Calculated properties

Calculations on wurtzite BeTe (space group P63mc) (at 4 GPa) with GFN1-xTB (tight binding) yield a volume of 20.5 A^3/atom.
With SevenNet-0 (machine-learned potential), we obtain for Zr3NbGa2N2 (space group P3m1) a volume of 16.0 A^3/atom.
Calculations on InGa3AlN5 (space group R3m) with GFN1-xTB (tight binding) yield a volume of 13.6 A^3/atom.
Calculations on Sc4Au3Tl (space group R-3m) (under 3 GPa pressure) with r²SCAN+D3(BJ)-ATM yield a volume of 19.5 A^3/atom.
With GGA-PBEsol, we obtain for VAg (space group Pmma) a volume of 14.8 A^3/atom.
With r2SCAN meta-GGA, we obtain for SrMg3O4 (space group Cmmm) a volume of 11.3 A^3/atom.
Calculations on CoPtSe4 (space group P2/m) (-1.5% uniaxial strain parallel to [010]) with r²SCAN+rVV10 yield a volume of 19.0 A^3/atom.
Calculations on Cd4HgSeTe4 (space group R3m) with HSE06 hybrid DFT yield a volume of 34.0 A^3/atom.
With r2SCAN meta-GGA, we obtain for NbTiC2 (space group Pmmn) a volume of 10.7 A^3/atom.
With r2SCAN meta-GGA, we obtain for RhPt5 (space group C2/m) a volume of 15.0 A^3/atom.
With BLYP, we obtain for NbSe2 (space group P4_2/mnm) (under 2.5 GPa pressure) a volume of 24.6 A^3/atom. When NbSe2 (P-6m2) at ambient pressure is measured, the volume is 21.56 Å³/atom (diffraction).
Calculations on TiGa2Al3 (space group P-4m2) with DFT-LDA yield a volume of 16.1 A^3/atom.